DFT results

Crystal	Space group	Case	Method	Remark	Result	expt.
YCuP	P-6m2	-	HISS	without LO-TO splitting	highest Γ-point phonon frequency 353 cm^-1	-
Fe2P	I4/mcm	-	PBEsol	-	computed VBM–CBM gap 0.0 eV	Fe2P (P-62m): band gap 0 eV (metallic, no gap)
CrFeCoGa	F-43m	on the lattice of CrFeCoSi	r2SCAN	doubtful: the cells may be in different spin or electronic states, so their differences needn't come from the stated change	net magnetic moment μ 1.8 μ_B/atom	unstrained CrFeCoGa (cubic quaternary Heusler, LiMgPdSn type, F-43m): saturation moment per atom 0.5175 μB (8 K, magnetisation isotherm)
Pt5Au	P4/mmm	-	r2SCAN	-	electrical resistivity at 300 K 15 μΩ·cm	-
CdPdAu6	I4/mmm	-	LDA (VWN)	-	electronic density of states near the Fermi level (within about 0.2 eV) 0.355 states/eV per atom	-
HfNb3Si2C6	P3m1	-	r2SCAN	-	ρ 6.137 g/cm³; mean NN distance 1.991 angstrom; lattice constant a 3.307 angstrom; unit-cell edge length c 16.73 angstrom; average Nb-site bond length (4 nearest neighbors) 2.077 angstrom	-
CoAl7	P2/m	-	HSE06	-	lowest zone-centre optic mode frequency (negative when imaginary) 67.09 cm^-1	-
ordered Sr0.25Ca0.75S	P4/mmm	-	PET-OMat-S (machine-learned potential)	-	ΔH_f -2.1 eV per atom	-
Si2CN4	Aea2	-	RS-DDH	-	computed minimum direct energy gap 6.965 eV	-
CaZrCl6	Fm-3m	-	DD-r²SCANH	-	computed VBM–CBM gap 6.6 eV	-
Sn4SSe3	Pmmm	on the lattice of Pb4SSe3	HSE06	-	lowest zone-centre optic mode frequency (negative when imaginary) -129.1 cm^-1	-
CrB4	Immm	-1.6% biaxial strain in the (001) plane	PBEsol	-	lowest zone-centre optic mode frequency (negative when imaginary) 440.8 cm^-1	-
PtN2	Pa-3	-	GW (G0W0@r²SCAN)	-	computed VBM–CBM gap 2.2 eV	-
Ti3Ni2Zn3	P-62m	-	MACE-MPA-0 (machine-learned potential)	-	atomic volume 15 Å³/atom	-
In2CuAg	Pm	-	HSE06	without LO-TO splitting	highest Γ-point phonon frequency 153 cm^-1	-
CsLiHfF6	P312	-	DSH	-	computed minimum direct energy gap 13.17 eV	-